Simulation summary

| Compound | Symmetry | Case | observed | Theory | Remark | Result |
|---|---|---|---|---|---|---|
| Ni3Sn2Sb2 | C2/m | - | - | GGA-PBE | - | volume 18.7 Å^3/atom |
| CoNiB | Ima2 | (0 1 0) slab, d_slab = 7.4 Å | - | GGA-PBEsol | - | surface energy σ 3.24 J/m^2 |
| ZnCdHg2I8 | I-42m | - | - | PBE+D3(BJ) | - | m_e* 0.23 m_0 |
| B3 AlP | - | (1 1 0) slab, d_slab = 5.8 Å | bulk AlP (F-43m): band gap = 2.45 eV (300 K, indirect absorption edge) | HSE06 | - | computed bandgap energy 1.04 eV |
| Fe2SeTe | P-6m2 | - | - | PET-OMat-S (machine-learned potential) | - | volume 18.1 Å^3/atom |
| MgZnO2 | R3m | (11-20) slab, d_slab = 6.5 Å | Mg0.5Zn0.5O (alloy): band gap = 4.5 eV (film) | HSE06 | - | computed bandgap energy 3.67 eV |
| Ti | - | slab model of the (0001) surface, ~9 Å thick, outermost Ti replaced by Nb | - | GGA-PBE | - | workfunction 4.82 eV |
| 2H-WS2 | - | atomically thin sheet, 4-layer stack | bulk WS2 (P63/mmc): smallest direct gap = 1.98 eV (300 K, A exciton transition energy, exciton binding not added) | GGA-PBEsol | - | computed direct gap E_g,dir 1.807 eV |
| LuScSi2O7 | C2 | neutral hydrogen in an interstitial position, 33-atom supercell | - | GGA-PBEsol | doubtful | total spin moment per cell 0.926 μB |
| Ga5AlN3P3 | P3m1 | - | - | r²SCAN+D3(BJ) | - | computed energy gap between occupied and unoccupied states 0.000 eV |
| Sn2Ge2SeS7 | - | atomically thin sheet | - | PBE+D3(BJ) | - | m_e* 0.39 m_0 |
| Ca2Pb3Sn3 | P-4m2 | - | - | GGA-PBE | doubtful | density of states within about 0.4 eV of the Fermi energy 0.474 states/eV per atom |
| Sc2AlN3 | P-3m1 | (10-10) surface, 8.1 Å film | - | GGA-PBEsol | - | electron affinity 3.20 eV |
| Rh3Te2 | Cmcm | - | - | revPBE | - | density of states within about 0.4 eV of the Fermi energy 0.632 states/eV per atom |
| SnGeSeTe | Cm | (0 1 0) slab, d_slab = 6.3 Å | - | GGA-PBE | - | ionisation energy 4.57 eV |
| Ga3AlAs4 | P3m1 | (11-20) slab, d_slab = 4.0 Å | - | HSE06+D3(BJ) | - | electron affinity 3.46 eV |
| Hf2S3Se | Cm | atomically thin sheet, 2-layer stack | - | PET-OMAD-S+D3(BJ) (machine-learned potential) | - | energy of cleavage 0.70 J/m^2 |
| Al | - | neutral hydrogen in an interstitial position, pure-element reservoirs, 27-atom supercell | - | LAK | doubtful: it includes the strain energy of another functional's geometry | formation energy 0.91 eV |
| TaWS3Se | P3m1 | arsenic-for-sulfur substitution (site 2 of 3), site fraction 1/12 | - | r²SCAN+D3(BJ) | doubtful | density of states within about 0.4 eV of the Fermi energy 0.438 states/eV per atom |
| Cu2CoSnS4 | I-42m | - | - | GGA-PBEsol | - | maximum site-projected spin moment 1.787 μB |
| Cd3SSe2 | I-4m2 | (1 0 0) slab, d_slab = 8.6 Å | - | r²SCAN | - | electron affinity 4.21 eV |
| Zr6CN5 | Cmmm | - | - | MACE-MPA-0 (machine-learned potential) | - | volume 12.3 Å^3/atom |
| MgIn2 | - | (010) film, about 9 Å thick ({001} on the underlying tetragonal axes), with Al for the outermost In | - | LDA | - | density of states within about 0.2 eV of the Fermi energy 0.451 states/eV per atom |
| FePd | R-3m | nickel-for-iron substitution, site fraction 1/16 | - | GGA-PBEsol | - | lattice constant a 2.670 Å; unit-cell parameter c 12.83 Å; ⟨d⟩ from the doped site to its 12 NNs 2.651 Å; relative variation of the volume per atom -0.202 % |
| GeSi2C2Sn | P3m1 | neutral carbon-on-germanium antisite, 24-atom supercell | - | GGA-PBEsol | - | average outward displacement of the defect's nearest neighbors -0.250 Å; greatest distance moved by any host atom 0.276 Å |
| WCu5 | P6322 | (10-10) slab, d_slab = 11.6 Å | - | GGA-PBEsol | - | workfunction 4.30 eV |
| AlGa3N4 | P-43m | - | Al0.25Ga0.75N (alloy): optical gap = 4.2 eV (film, nanostructure, 10 K, approximate absorption edge, waveguide layer in GaN quantum dot heterostructure, photoluminescence excitation) | GW (G0W0@PBE) | - | computed bandgap energy 3.66 eV |
| Cs2PdCl6 | Fm-3m | - | - | GGA-PBEsol | - | mean electronic dielectric constant ε_∞ 3.540; direction-averaged n(0) 1.881; n_e − n_o 0.000 |
| BaCu2S2 | I4/mmm | (100) surface, 5.8 Å film | - | rev-vdW-DF2 | - | electron affinity 3.68 eV |
| SnGeSe2 | P21/m | atomically thin sheet, 1-layer | - | LDA | - | ionisation energy 5.01 eV |
| HfVSe4 | P2/m | atomically thin sheet, 1-layer | - | PBE+D3(BJ) | - | energy of cleavage 0.53 J/m^2 |
| Ti3Nb2N5 | I4/mmm | (1 1 0) slab, d_slab = 8.6 Å | - | GGA-PBEsol | - | density of states within about 0.2 eV of the Fermi energy 0.416 states/eV per atom |